| crystal | symmetry | system | experiment | functional | remark | result |
|---|---|---|---|---|---|---|
| AlCuTeSe | Cc, no. 9 | - | - | DFT-r2SCAN | - | shear modulus G 29 GPa; Young's modulus of elasticity 76 GPa |
| holmium rhodium antimonide HoRh6Sb4 | P-6m2, no. 187 | - | - | DFT-r2SCAN | - | average vacancy-set energy 0.84 eV |
| AgMg2GaSe4 | I-42m | (110) surface | - | DFT-r2SCAN | - | surface energy σ 0.46 J m-2 |
| Mn5Co3 intermetallic | Im-3m, no. 229 | - | - | r2SCAN+rVV10 | - | area-weighted mean surface energy from the Wulff construction 2.61 J m-2; proportion of the equilibrium particle surface occupied by the dominant facet type 39 %; flatness of the equilibrium crystal habit 1; degree of elongation of the equilibrium particle shape 1; sphericity of the Wulff shape 0.97; formation energy of a 5-nanometer particle 0.086 eV atom⁻¹ |
| YTiNi intermetallic | P4/nmm, no. 129 | - | - | DFT-r2SCAN | - | magnetization M 0.00 Bohr magnetons per atom |
| La4Ti3O12 | R-3 | - | optical gap = 3.9 eV (at an unstated temperature, from a diffuse-reflectance Tauc plot, on a powder) | DFT-HSE06 | - | computed band gap 4.65 eV |
| rhodium arsenide RhAs3 | Im-3, no. 204 | (100) surface | - | RPBE | - | adsorption energy of atomic hydrogen at the GGA-RPBE level -0.38 eV; RPBE-calculated adsorption energy E_ads for CH3 0.08 eV; RPBE-calculated ΔE_ads(H) − ΔE_ads(CH3) -0.47 eV |
| Gd4Ni2Si2Bi | Pnma, no. 62 | - | - | DFT-r2SCAN | - | magnetization M 3.28 Bohr magnetons per atom |
| BaTeO3 | P21/m | neutral O vacancy | - | DFT-r2SCAN | - | change in net magnetic moment per vacancy 0.00 Bohr magnetons |
| Li2In intermetallic | Cmcm, no. 63 | - | - | DFT-r2SCAN | - | V/N 18.6 Å3/atom |
| scandium tin oxide Sc6Sn2O | P-3m1, no. 164 | - | - | DFT-r2SCAN | the magnetic order is undecided | largest atom-resolved magnetic moment 0.36 Bohr magnetons; spontaneous magnetization 0.32 T; modulus of the electron spin polarization P(EF) 1 %; energy by which FM order is favored over the best competing order 4 meV per magnetic atom |
| HfZr2Mn8Al | P3m1 | (10-10) surface | - | DFT-r2SCAN | - | surface energy σ 1.76 J m-2 |
| A15 Nb3Sn | Pm-3n | - | volume = 18.49 Å³/atom (diffraction) | DFT (LDA) | - | V/N 17.8 Å3/atom |
| barium nickel oxide Ba3NiO4 | R-3c, no. 167 | (11-20) surface, on: cation | - | DFT-r2SCAN | with the H2O split | cation-site H2O adsorption energy -1.90 eV |
| yttrium zinc nitride Y3ZnN | Pm-3m, no. 221 | - | - | DFT-r2SCAN | - | magnetization M 0.00 Bohr magnetons per atom |
| CaTi2Rh3 intermetallic | P4/mmm, no. 123 | - | - | DFT-r2SCAN | - | degree of elongation of the equilibrium particle shape 1; flatness of the equilibrium crystal habit 1.76; proportion of the equilibrium particle surface occupied by the dominant facet type 40.7 %; area-weighted mean surface energy from the Wulff construction 1.29 J m-2; formation energy of a 5-nanometer particle -0.559 eV atom⁻¹; sphericity of the Wulff shape 0.87 |
| Y16CuW7O48 | P1 | - | - | DFT-HSE06 | - | computed band gap 1.98 eV |
| V2Mo2O11 | P21/m | - | - | r2SCAN+U | - | ρ 3.95 g/cc; ΔE vs. competing phases 57 meV atom⁻¹ |
| TaRu2 intermetallic | P-3m1, no. 164 | - | - | DFT-r2SCAN | - | V/N 15.0 Å3/atom |
| Si3As4 | P-43m | - | - | r2SCAN+rVV10, without spin-orbit coupling, over all directions | - | average electron effective mass 0.36 mₑ |
| Ga2Mg2Se2S3 | P-3m1, no. 164 | - | - | r2SCAN+rVV10 | - | shear modulus G 25 GPa; Young's modulus of elasticity 62 GPa |
| triclinic V2CuO6 (01-1) | - | - | - | r2SCAN+rVV10 | - | surface energy σ 0.68 J m-2 |
| α-TeO2 | P41212 | - | - | DFT-HSE06 | - | magnetization M 0.00 Bohr magnetons per atom |
| TbPt2Cu3 | P6/mmm | (30-31) surface | - | DFT-r2SCAN | - | surface energy σ 1.67 J m-2 |
| ErNi4In intermetallic | F-43m, no. 216 | sulfur at an interstitial site | - | DFT-r2SCAN | with the framework broken | S–host binding energy for a single guest atom -1.05 eV |
| yttrium cobalt silicide Y2Co3Si | R-3m, no. 166 | - | - | DFT-r2SCAN | the magnetic order is undecided | magnetization M 0.46 Bohr magnetons per atom |
| CuSbS | Pnma | (100) surface | - | DFT-r2SCAN | - | surface energy σ 0.41 J m-2 |
| niobium nitride Nb5N6 | P63/mcm, no. 193 | carbon at an interstitial site | - | DFT-r2SCAN | with one N atom pushed out of its site | C–host binding energy for a single guest atom -3.94 eV; volume occupied by a single inserted C atom 7.9 Å^3 |
| scandium gallium arsenide Sc2GaAs | Cmcm, no. 63 | - | - | DFT-r2SCAN | - | ρ 4.78 g/cc; ΔE vs. competing phases 8 meV atom⁻¹; cohesive energy of the solid 4.57 eV atom⁻¹; density of states at the Fermi level 0.43 per eV per atom |
| 2H-ScCuO2 | - | - | - | an optimally tuned hybrid (PBE-based, with a spin-orbit correction) | - | computed Eg^dir − Eg (optimally tuned hybrid) 0.07 eV |
| pyrite-type CoPS | - | - | - | r2SCAN+rVV10 | - | magnetization M 0.00 Bohr magnetons per atom |
| CaNiVO9P2 | Pnma, no. 62 | oxygen self-interstitial | - | r2SCAN+U | - | O–host binding energy for a single guest atom -1.20 eV; volume occupied by a single inserted O atom 2.7 Å^3; change in total magnetic moment of the cell on adding one O atom 0.00 Bohr magnetons; magnitude of the volume change on inserting one O atom 2.72 Å^3 |